Computed values

[r2SCAN+rVV10] TlHf2Te6 in Amm2: average volume per atom = 30.6 Å³/atom
[DFT (r2SCAN)] Hf2Nb3Ni6Ir9 in R-3m: average volume per atom = 14.1 Å³/atom
[DFT-PBE] Mn3GaN (manganese gallium nitride) in R-3m: average volume per atom = 11.0 Å³/atom [lab value: Mn3GaN (Pm-3m): volume 11.85 Å³/atom (diffraction)]
[r2SCAN+rVV10] RbSc2SbSe5 in P21/m: average volume per atom = 28.1 Å³/atom